Computed values

r²SCAN+rVV10 predicts that BaPtAs (P213) has a frequency of the highest phonon mode of 238 cm⁻¹, an average phonon frequency of 118 cm⁻¹, a Debye temperature from the mean lattice vibrational frequency of 226 K, a largest phonon band gap of 73 cm⁻¹, a zero-point vibrational energy of 22.0 meV/atom and an isochoric specific heat capacity (298 K) of 0.177 kJ/(kg K). In experiments on BaPtAs (P63/mmc), the Debye temperature is 213 K (calorimetric, low-temperature specific heat). r2SCAN meta-GGA predicts that La4As2O4S5 (P1) has an ion-clamped dielectric constant of 5.76, an ionic dielectric constant of 12.0, a refr. index of 2.40, an optical birefringence of 0.163, a normal-incidence reflectance below the band gap of 0.169 and an electronic polarizability of 46.3 Å³ per formula unit.